Calculated properties

compound & space group & system & experiment & theory & result \\
\hline
BaNiO2 & I-42d & - & - & r2SCAN+U & ρ_calc 6.15 g/cc; energy above the convex hull of competing phases 167 meV/atom \\
HgBeSiS4 & I-4, tetragonal & - & - & r2SCAN+rVV10 & ρ_calc 4.34 g/cc; energy above the convex hull of competing phases 26 meV/atom; cohesion energy 3.83 eV per atom \\
TaP & P63/mmc, hexagonal & - & TaP (I41md): density = 11.1 g/cm³ (given as specific gravity) & DFT (r2SCAN) & ρ_calc 10.99 g/cc; cohesion energy 6.20 eV per atom; total density of states (TDOS) at E_F 0.57 per eV per atom \\
AgCrSe2 & P63mc, hexagonal & - & AgCrSe2 (R3m): ordered moment = 2.7 μB (for Cr, neutron diffraction); AgCrSe2 (hexagonal delafossite-type, polar R3m): saturation moment per atom = 0.7 μB (single crystal, in a saturating field, pulsed-field magnetization) & DFT (r2SCAN) & largest site-resolved magnetic moment 2.94 μ_B; net magnetization 0.00 T; energy of the lowest non-ferromagnetic order relative to the ferromagnetic state -2 meV per magnetic atom \\
Pb4CuO5 & P4 & - & - & r2SCAN+rVV10 & ρ_calc 7.76 g/cc; energy above the convex hull of competing phases 91 meV/atom; cohesion energy 4.16 eV per atom \\
hexagonal perovskite RbNiCl3 & - & - & - & r2SCAN+U & ρ_calc 3.31 g/cc; energy above the convex hull of competing phases -33 meV/atom \\
RhSbSe2S & Pnma, orthorhombic & - & - & DFT (r2SCAN) & computed minimum direct energy gap 1.05 eV \\
CsThTa2N5 & P4/mmm, tetragonal & - & - & DFT (r2SCAN) & net spin moment 0.00 Bohr magnetons per atom \\
CsCuO & Cmcm, orthorhombic & - & - & hybrid DFT (HSE06) & computed band gap 2.24 eV \\
ordered Ba0.5Ca0.5F2 & I41/amd, tetragonal & - & - & DFT-PBE & formation energy per atom -3.86 eV per atom \\
K2PdP2 & Cmcm, orthorhombic & - & - & DFT-PBE & formation energy per atom -0.55 eV per atom \\
La2MgGeO6 & R-3, rhombohedral & - & - & DFT-PBE & V/N 12.1 Å³/atom \\
TlFeO3 & P63/mmc, hexagonal & - & - & r2SCAN+rVV10 & ρ_calc 8.26 g/cc; energy above the convex hull of competing phases 29 meV/atom; cohesion energy 4.43 eV per atom \\
La5OsAl3 & P63/mcm & - & - & DFT-PBE & largest site-resolved magnetic moment 0.10 μ_B; net magnetization 0.02 T; abs((N_↑ − N_↓)/(N_↑ + N_↓)) at E_F 0.0 %; energy of the lowest non-ferromagnetic order relative to the ferromagnetic state 3 meV per magnetic atom \\
IrTeBr & Pmmn & - & - & r2SCAN+D4 & formation energy per atom -0.32 eV per atom \\
Na2BiRuO6 & R-3, rhombohedral & - & - & DFT (r2SCAN) & largest site-resolved magnetic moment 1.58 μ_B; net magnetization 0.27 T \\
KNbS2 & P63/mmc, hexagonal & - & - & HSE06+D3 & formation energy per atom -1.45 eV per atom \\
Zr6Ag5 & I4/mmm, tetragonal & - & - & DFT (r2SCAN) & B_0 108 GPa \\
KCaMnO4 & Cmcm, orthorhombic & - & - & r2SCAN+U & V/N 14.8 Å³/atom \\
Zr6NiTe2 & P-62m, hexagonal & - & - & DFT (r2SCAN) & modulus of rigidity (G) 66.2 GPa; E-modulus 168 GPa \\
NaLiGeF6 & R3, rhombohedral & - & - & an optimally tuned hybrid (PBE-based) & short-range HFX fraction α_SR (tuned) 44.4 %; Wannier spread Ω of the orbital used for tuning 0.94 Å² \\
Cs2Co2Sn3O10 & C2/m, monoclinic & - & - & DFT (r2SCAN) & formation energy per atom -1.61 eV per atom \\
ZnMnO3 & Pnma & - & - & DFT-PBE & net spin moment 0.00 Bohr magnetons per atom \\
LaWN3 & R-3c, rhombohedral & without spin polarization & - & DFT (r2SCAN) & formation energy per atom -1.18 eV per atom \\
CaNi4B & P6/mmm & - & - & DFT (r2SCAN) & ρ_calc 6.48 g/cc; energy above the convex hull of competing phases -10 meV/atom; cohesion energy 4.76 eV per atom; total density of states (TDOS) at E_F 0.52 per eV per atom \\
RhSCl & P3m1, trigonal & - & - & r2SCAN+rVV10 & formation energy per atom -0.79 eV per atom \\
Ca2Fe3O8 & P1 & - & - & r2SCAN+U & V/N 11.9 Å³/atom \\
GdAgAl & P-62m & - & - & DFT (r2SCAN) & formation energy per atom -0.41 eV per atom \\
SrSiF6 & R-3m, rhombohedral & - & - & PBE0 & V/N 11.9 Å³/atom \\
10H-SiC & P3m1, trigonal & - & - & DFT (r2SCAN) & net spin moment 0.00 Bohr magnetons per atom \\
ThAlSi & P-6m2, hexagonal & - & - & DFT (r2SCAN) & modulus of rigidity (G) 52 GPa; E-modulus 133 GPa \\
RbNbF6 & I41, tetragonal & - & - & DFT-PBE & computed minimum direct energy gap 5.66 eV \\